First-principles data

[revPBE+D3(BJ)] ordered Cd0.5Zn0.5Se0.5Te0.5 (R3m): average volume per atom = 28.0 Å3/atom
[PET-OMat-S (machine-learned potential)] Cl2N2Pb2Si (C2/m), at 2 GPa: average volume per atom = 20.8 Å3/atom
[MACE-MPA-0 (machine-learned potential)] Co2RuSi6 (P-3m1), +1% biaxial strain in the (11-20) plane: average volume per atom = 13.8 Å3/atom
[GGA-PBEsol] rock salt SeSn: average volume per atom = 26.3 Å3/atom [experiment: volume 27.27 Å³/atom (diffraction)]